Computed values

B2 AlCo [No. 221]; PET-OMAD-S (machine-learned potential); longitudinal speed of sound in a polycrystal 7.237 km/s; transverse speed of sound in a polycrystal 4.244 km/s; elastic Debye temperature 625.3 K [experimental value: Debye temperature 630 K (calorimetric, adiabatic low-temperature calorimetry)]
perovskite VRbF₃; MACE-MPA-0 (machine-learned potential); shear modulus (Hill average) 40.22 GPa; Young's modulus (Hill average) 100.4 GPa; Poisson's ratio (Hill average) 0.248; longitudinal speed of sound in a polycrystal 5.392 km/s; transverse speed of sound in a polycrystal 3.122 km/s; elastic Debye temperature 413.2 K
Ta₂ZrC₃ [No. 164], +2.4% [0001] uniaxial strain, lateral dimensions fixed; PET-OMAD-S (machine-learned potential); lowest optical phonon at the zone centre (negative if imaginary) 98.30 cm⁻¹
Zr₂W₃Hf₃C₄ [No. 156]; BLYP (remark: doubtful: it includes the strain energy of another functional's geometry); formation energy -0.21 eV/atom
Sc₃BSn [No. 221], +1% uniaxial deformation along [111]; DFT (PBEsol); volume 19.6 Å³/atom [experimental value: unstrained Sc3BSn (Pm-3m): volume 19.10 Å³/atom (diffraction)]
W₂NbZrN₄ [No. 25], biaxial ε∥ = -1.5%, (001) plane; PET-OMat-S (machine-learned potential); energy relative to the unstrained cell 8.778 meV/atom; mean in-plane stress, positive in tension -8.768 GPa
HfZrTi2Si4 [Pmmm], at 12 GPa; DFT-LDA; calculated band gap 0.00 eV
YNbO4 [P2/c]; DFT (PBE); hole mass (harmonic mean over directions) 1.755 m_e
tetragonal MoSi₂, P = 4 GPa; DFT (PBEsol); volume 13.0 Å³/atom [experimental value: MoSi2 (I4/mmm) at ambient pressure: volume 13.42 Å³/atom (diffraction)]
GaBAs₂ [No. 115]; PBEsol+SOC; electron effective mass 0.25 m_e
CuAu-ordered GaInSb₂ [No. 115]; revPBE; bulk modulus 37 GPa
C40 NbSi₂ [No. 180]; MACE-MPA-0 (machine-learned potential); bulk modulus 229 GPa [experimental value: bulk modulus 191.5 GPa (single crystal, resonant ultrasound spectroscopy)]
TiZrV₂N₄ [No. 25]; DFT (PBEsol); density 6.427 g/cm³; mean distance to the nearest neighbour 2.066 Å; lattice constant a 2.996 Å; lattice constant b 4.277 Å; lattice constant c 5.988 Å; mean distance from the V site to its 6 nearest neighbours 2.098 Å
AlP₂N₃ [No. 42]; rVV10; calculated band gap 0.00 eV
NiPt₂Fe [No. 47]; DFT (PBEsol); lattice constant a 2.680 Å; lattice constant b 3.633 Å; lattice constant c 5.388 Å; density 15.98 g/cm³; mean distance to the nearest neighbour 2.626 Å [experimental value: NiPt2Fe (ferronickelplatinum, P4/mmm): density 15.39 g/cm³]
Sc2YAlO6 [R3]; SevenNet-l3i5 (machine-learned potential); elastic constant C44 77.31 GPa; Poisson's ratio (Hill average) 0.298; longitudinal speed of sound in a polycrystal 7.802 km/s; transverse speed of sound in a polycrystal 4.188 km/s; elastic Debye temperature 615.2 K
body-centered tetragonal In, biaxial ε∥ = +1.2%, (001) plane; PBE+D3(BJ); density of states within about 0.2 eV of the Fermi level 0.452 states/eV per atom; mean Fermi velocity 14.88 10⁵ m/s; mean in-plane stress, positive in tension 0.494 GPa
AsVSe₂Te₂ [No. 10]; DFT-LDA (remark: doubtful: it includes the strain energy of another functional's geometry); formation energy -0.25 eV/atom
AgSe [No. 216]; DFT (PBEsol); bulk modulus 63 GPa
Al₃ScO₆ [No. 164]; DFT (PBEsol); formation energy -3.15 eV/atom
H4MgCdO4 [C2/m]; SevenNet-l3i5+D3(BJ) (machine-learned potential); formation energy -1.41 eV/atom
Al₂InBAs₄ [No. 156]; TPSS; density of states within about 0.2 eV of the Fermi level 0.051 states/eV per atom
Zn3InAlO6 [R3m]; PET-OMat-S (machine-learned potential); volume 11.9 Å³/atom
PdPtCo₂ [No. 65], magnetic moments reversed on every other (010) plane; DFT (PBE); density 13.02 g/cm³; mean distance to the nearest neighbour 2.645 Å